Calculated properties

When the ZrB12 (001) surface in Fm-3m, #225 (t_film = 11.1 Å) is calculated with DFT (r2SCAN), the electron work function is 5.32 eV.
We ran DFT (r2SCAN) on the TiPtSi (010) surface in Pnma, #62 (t_film = 7.6 Å) and found that its electron work function is 4.71 eV.
When an isolated sheet of stage-2 lithiated graphite (LiC12) (2 ML) is calculated with DFT-LDA, the electron work function is 3.56 eV.
We ran DFT (PBE) on the Ni2GeSi (100) surface in P2_1, #4 (t_film = 9.1 Å) and found that its electron work function is 4.58 eV.
We ran DFT (PBEsol) on the (110) surface of BSb in F-43m (5.6 Å film) and found that its electron work function is 5.15 eV.
When the HfZrCN (11-20) surface in R3m, #160 (t_film = 6.5 Å) is calculated with DFT (PBEsol), the electron work function is 3.42 eV.
We ran DFT-LDA on the TiNbC2 (10-10) surface in R-3m, #166 (t_film = 3.6 Å) and found that its electron work function is 3.72 eV.
When the CuBi2 (101) surface in I4/mcm, #140 (t_film = 8.8 Å) is calculated with DFT-LDA, the electron work function is 4.32 eV.
We ran DFT (PBEsol) on a (001) film of MnO (about 11 Å thick, with Co for the outermost Mn) and found that its electron work function is 3.97 eV.
We ran DFT (r2SCAN) on the Pd (001) surface in Fd-3m, #227 (t_film = 8.4 Å) and found that its electron work function is 4.89 eV. In experiments on Pd (Fm-3m), the work function is 4.99 eV (Richardson value, thermionic emission).
When the (100) surface of rutile VO2 in P42/mnm (11.3 Å film) is calculated with DFT (PBE), the electron work function is 5.73 eV. In experiments on VO2 (P21/c), the work function is 4.81 eV.
When an isolated sheet of 3R-TaS2 (5 ML) is calculated with DFT (PBE), the electron work function is 5.98 eV. In experiments on TaS2 (P63/mmc), the work function is 5.6 eV.
We ran DFT (PBEsol) on the FeCoNi (010) surface in Imm2, #44 (t_film = 8.8 Å) and found that its electron work function is 4.75 eV.
We ran BLYP on the (010) surface of Fe3Al2Si3 in P-1 (11.8 Å film) and found that its electron work function is 4.34 eV.
We ran DFT (PBE) on ruthenium substituting for titanium (RuTi) in a sheet of Ti2Cl3Br3 (1 in every 8 substituted) (remark: doubtful) and found that its electron work function is 5.18 eV.
When the Co3Au (111) surface in Pm-3m, #221 (t_film = 6.3 Å) is calculated with DFT (PBEsol), the electron work function is 5.16 eV.